- Pb4C2SnGe (P3m1, no. 156), (1+1) SL: SevenNet-0 (machine-learned potential) atomic volume 26.0 Å³/atom
- In2AlGaN2As2 (Pmm2), 2 + 2 superlattice: BLYP atomic volume 20.5 Å³/atom
- Fe2Rh2N (P4/mmm, no. 123): SevenNet-0 (machine-learned potential) atomic volume 12.0 Å³/atom
- TiMo2RuCN (Pmm2, no. 25), (2+2) SL: GGA-PBEsol atomic volume 11.7 Å³/atom
- InGaAsP (Pmm2): GGA-PBEsol atomic volume 24.0 Å³/atom
- Ti2NbVCr2N6 (P-3m1, no. 164), (2+2) SL: GGA-PBEsol atomic volume 9.1 Å³/atom
- Pb2Sn2Se2TeS (P4/mmm, no. 123), (1+1) SL: GGA-PBEsol atomic volume 28.1 Å³/atom
- Fe2Co2NiPd (P3m1, no. 156), (2+2) SL: PET-OMat-S (machine-learned potential) atomic volume 11.8 Å³/atom
- Ta2HfNbV2C4 (Pc, no. 7), (2+2) SL: GGA-PBE atomic volume 12.4 Å³/atom
- rutile germania (P42/mnm, no. 136): GGA-PBEsol atomic volume 9.4 Å³/atom [observed: volume 9.26 Å³/atom (diffraction)]
- GaAlN2 (P3m1, no. 156): MACE-MPA-0 (machine-learned potential) atomic volume 11.2 Å³/atom
- InGaAl2P4 (P-4m2), 1 + 1 superlattice: PET-MAD-S 1.6 (machine-learned potential) atomic volume 21.7 Å³/atom
- Co2Pd2BiSbAs2 (Pmm2, no. 25), (1+1) SL: GGA-PBEsol atomic volume 17.1 Å³/atom
- 4H-Ag (P63/mmc): GGA-PBE atomic volume 18.0 Å³/atom [observed: volume 18.04 Å³/atom (diffraction)]
- Bi2ScFeO6 (R3), 1 + 1 superlattice: SevenNet-l3i5 (machine-learned potential) atomic volume 13.4 Å³/atom
- rock-salt ZrN (Fm-3m): DFT-LDA atomic volume 11.6 Å³/atom [observed: volume 11.99 Å³/atom (diffraction)]